Simulation summary

Pt2 Se6 Zr1 (C2/m, monoclinic), (001) plane strained biaxially by -2.4%; r2SCAN+D3(BJ); hole mass (harmonic mean over directions) 0.616 m_e; energy relative to the unstrained cell 6.797 meV/atom; mean in-plane stress, positive in tension -2.012 GPa
Fe6InGa3Al2 (Cm); PBEsol+DMFT; theoretical band gap 0.0 eV
SrAg3Al2 (P6/mmm), -3% uniaxial strain along [0001]; HSE06 hybrid DFT; density of states within about 0.2 eV of the Fermi level 0.365 states/eV per atom; uniaxial stress, positive in tension -3.053 GPa
Co1 Pd3 (R-3m, rhombohedral), at 10 GPa; HSE06 hybrid DFT; net moment 0.7 μB per atom [experiment: Co1 Pd3 (alloy, Fm-3m) at ambient pressure: saturation moment per atom 0.85 μB (magnetic induction)]